Computed values

Calculations on orthorhombic Sr3HfTi2O9 (space group No. 65) with r2SCAN yield a volume of 13 Å³ per atom. Calculations on rhombohedral TiNbRu4Al2 (space group No. 166) (+1% equibiaxial strain in (0001)) with r2SCAN yield a volume of 14 Å³ per atom. With CHGNet 0.3.0 (machine-learned potential), we obtain for rhombohedral ordered CdS0.5Se0.5 (space group No. 166) a volume of 22 Å³ per atom. Calculations on cubic BiTe (bismuth monotelluride) (space group No. 225) (+1% equibiaxial strain in (110)) with PET-OMAD-S (machine-learned potential) yield a volume of 33 Å³ per atom. Measurements on unstrained BiTe (Fm-3m) find a volume of 33.85 Å³/atom (diffraction). With rVV10, we obtain for alpha-BeCl2 (space group Ibam) a volume of 22 Å³ per atom. In the lab, it shows a volume of 22.58 Å³/atom (diffraction). With PET-MAD-S 1.6 (machine-learned potential), we obtain for monoclinic PtCu2 (space group No. 12) a volume of 13 Å³ per atom. Calculations on monoclinic TaNbO5 (space group No. 10) with PET-OMat-S (machine-learned potential) yield a volume of 13 Å³ per atom. With PBEsol, we obtain for monoclinic RuNiGeSi (space group No. 4) (+0.5% axial strain in the [010] direction) a volume of 13 Å³ per atom. Calculations on PbAl2SnO6 (space group P4/mmm) with SCAN yield a volume of 10 Å³ per atom. With PBE, we obtain for rhombohedral ordered Ta0.2Nb0.8N (space group No. 166) a volume of 11 Å³ per atom. With optB88-vdW, we obtain for VNbCSi (space group R3m) a volume of 13 Å³ per atom. Calculations on monoclinic B2NP (space group No. 8) (-1.5% equibiaxial strain in (001)) with PBEsol yield a volume of 8 Å³ per atom.